Computed values

Formula, Space group, Case, Functional, Remark, Result, expt.
ZrFeCo4, F-43m, "-3.6% biaxial strain in the (001) plane, other dimensions held", LDA, -, "energy relative to the unstrained cell 54.40 meV/atom; mean in-plane stress, positive in tension -22.10 GPa", -
tetragonal Pr2Fe2O3Se2, #139, -, LDA (VWN), -, magnetic moment 1.12 μB/atom, -
monoclinic InGa2AlAs4, #6, "+1.5% uniaxial deformation along [100], cell otherwise fixed", r2SCAN, -, mean distance to the nearest neighbour 2.485 Å; shortest distance from Ga to its first shell of neighbours 2.445 Å; longest distance from Ga to its first shell of neighbours 2.529 Å, -
monoclinic Sc6S2Se2Te5, #12, -, rev-vdW-DF2, -, hole mass (harmonic mean over directions) 0.278 m_e, -
monoclinic Mo2Re2SSe7, #8, "ε_[001] = -0.8%, uniaxial", rev-vdW-DF2, -, volume 20.1 Å³/atom, -
tetragonal La2PtAuGa4Al8, #139, -, HSE06, without LO-TO splitting, highest zone-center phonon 363 cm-1, -
baddeleyite-type hafnium dioxide, -, -, MACE-MPA-0 (machine-learned potential), -, volume 11.8 Å³/atom, volume 11.53 Å³/atom (diffraction)
hexagonal aluminum diboride, #191, "ε_[1-100] = +1%, uniaxial", GW (G0W0@PBEsol), -, calculated band gap 0.00 eV, -
tetragonal MgLiP, #129, -, r2SCAN, -, volume 15.9 Å³/atom, -
Mg2Cd3Se3Te2, R3m, -3% biaxial strain in the (10-10) plane, TM, -, calculated band gap 0.52 eV, -
A15 Zr3Au, -, biaxially strained by -1.5% in the (111) plane, PBEsol, -, "density of states within about 0.2 eV of the Fermi level 1.063 states/eV per atom; mean in-plane stress, positive in tension -2.872 GPa", -
tetragonal Fe2Co2Al3Si, #123, "ε_[001] = +1%, uniaxial", r2SCAN, -, density of states within about 0.2 eV of the Fermi level 0.615 states/eV per atom; spin polarisation near the Fermi level -44.15 %; largest spin moment on one atom 0.473 μB, -